Crystal, Symmetry, Case, Method, Remark, Result, observed
D023 Ag3Mg (100), -, 6.1-Å-thick slab, r2SCAN+rVV10, -, WF 4.17 eV, -
MoWTa2O11, #160, -, rVV10, doubtful, harmonic average of the effective mass of holes over crystal directions 2.314 mₑ, -
Bi2SSeI2, #6, "2D slab, 2L", DFT-LDA, -, average electron effective mass 0.23 mₑ, -
Ba4O3, P-43m, "Cs substituting for Ba, 1 in 16", PET-OMat-S (machine-learned potential), -, substitution energy E_sub 1.00 eV, -
NiIrMo2Ge2 (001), #115, 12.6-Å-thick slab, GGA-PBEsol, -, "near-Fermi-level density of states (DOS, window half-width ≈ 0.2 eV) 0.892 states/eV per atom; spin polarisation in the vicinity of the Fermi level 10.18 %; maximum local spin moment 0.680 μB", -
HfNi4Al3, R-3m, "Si substituting for Al (8-fold site), 1 in 12", r2SCAN+SOC, -, "near-Fermi-level density of states (DOS, window half-width ≈ 0.4 eV) 0.521 states/eV per atom", -
Nb2Ti4CN5, #12, -, PET-OMAD-S (machine-learned potential), -, lowest zone-center optical phonon frequency (negative if imaginary) 153.3 cm-1, -
AlPd2La5, #69, "Sn_Al defect, 1 out of 4", rev-vdW-DF2, -, "near-Fermi-level density of states (DOS, window half-width ≈ 0.4 eV) 1.190 states/eV per atom", -
nickel tungstate (NiWO4), #12, -, LDA+U, -, maximum local spin moment 1.685 μB, "NiWO4 (P2/c): ordered moment 2.25 μB (for Ni, by neutron diffraction, on a single crystal)"
SnGaBa2As (100), #11, 22.6-Å-thick slab, HSE06 hybrid DFT, -, E_vac − E_CBM 2.77 eV, -
dibarium silicide (Ba2Si), #157, "Ga_Si defect (3-fold site), 1 out of 9", r2SCAN meta-GGA, -, total magnetization of the cell 1 μB; maximum local spin moment 0.339 μB, -
Pd3Ca2, #127, -, HISS, doubtful, "near-Fermi-level density of states (DOS, window half-width ≈ 0.2 eV) 0.240 states/eV per atom", -
YTOS (Y2Ti2O5S2), #139, "(101) face, 7.4-Å-thick slab", HISS, -, computed energy gap 2.86 eV, "bulk Y2Ti2O5S2 (Ruddlesden-Popper type layered perovskite, tetragonal, I4/mmm): band gap 1.9 eV (powder, UV-vis diffuse reflectance spectroscopy)"
molybdenum triboride (MoB3), #166, "C_B defect, 1 out of 24", PET-OMat-S (machine-learned potential), -, substitution energy E_sub 1.06 eV, -
HgFr2F2Cl2, #139, -, r2SCAN+rVV10+SOC, -, harmonic average of the effective mass of holes over crystal directions 1.990 mₑ, -
Ti3Pt2PdZn2Al, Amm2, "neutral Pt vacancy, 27-atom cell, from the pure elements", HSE06 hybrid DFT, doubtful: it includes the strain energy of another functional's geometry, defect formation energy 4.12 eV, -
WMoHf2O10, #6, -, DFT-LDA, doubtful, harmonic average of the effective mass of holes over crystal directions 2.437 mₑ, -
MgNbCo2, Fm-3m, "(110) surface, 10.6 Å film", HISS, doubtful: it includes the strain energy of another functional's geometry, surface energy 1.77 J m-2, -
ordered Ba0.5Ca0.5N2, #5, -, PET-OMat-S (machine-learned potential), -, average volume per atom 16.1 Å³/atom, -
GaAl4P2Sb3, Imm2, -, r2SCAN meta-GGA, -, average volume per atom 25.5 Å³/atom, -
PbCaBa (101), #129, 17.8-Å-thick slab, HISS, doubtful: the gap is so narrow that the bands may be crossed or inverted, computed energy gap 0.05 eV, -
In2GaN3, Cc, "neutral N vacancy (site 2 of 3), 36-atom cell", GGA-PBEsol, -, computed maximum bandgap in the neighbourhood of the Fermi energy 1.131 eV; computed electronic gap between occupied and empty levels 0.000 eV, -
Sn2Zr6O, #128, "Ti_Zr defect (13-fold site), 1 out of 24", r2SCAN meta-GGA, -, "near-Fermi-level density of states (DOS, window half-width ≈ 0.4 eV) 0.660 states/eV per atom", -
Cs2RhF4Cl2, I4/mmm, "(100) surface, 3.5 Å film", HSE06 hybrid DFT, -, E_vac − E_CBM 5.05 eV, -
NiLaCa2, #99, -, MACE-MPA-0 (machine-learned potential), -, average volume per atom 31.5 Å³/atom, -
Sc6C2Bi3, I4/mmm, -, PET-OMat-S (machine-learned potential), -, formation energy -0.62 eV per atom, -
Cu4Sr4Si7Ge, #8, -, HSE06 hybrid DFT, doubtful: it includes the strain energy of another functional's geometry, excess enthalpy over a mechanical mixture of Cmcm SrCuSi2 and Cmcm SrCuGe2 1.773 meV atom⁻¹, -
Ni8Ru, #139, -, PET-OMat-S (machine-learned potential), without LO-TO splitting, ω_max(Γ) 266 cm-1, -
Ga3Co2RhZr3 (10-10), #189, 12.0-Å-thick slab, HSEsol, doubtful: it includes the strain energy of another functional's geometry, surface energy 2.43 J m-2, -
Pd4ZrHf2As4, #121, -, r2SCAN meta-GGA, -, formation energy -0.78 eV per atom, -
scandium(III) selenide (Sc2Se3), #11, "(010) face, 5.7-Å-thick slab", DFT-LDA, -, ionisation energy 5.70 eV, -
Cd2Pb2S3Te, #8, -, GGA-PBEsol, without LO-TO splitting, ω_max(Γ) 228 cm-1, -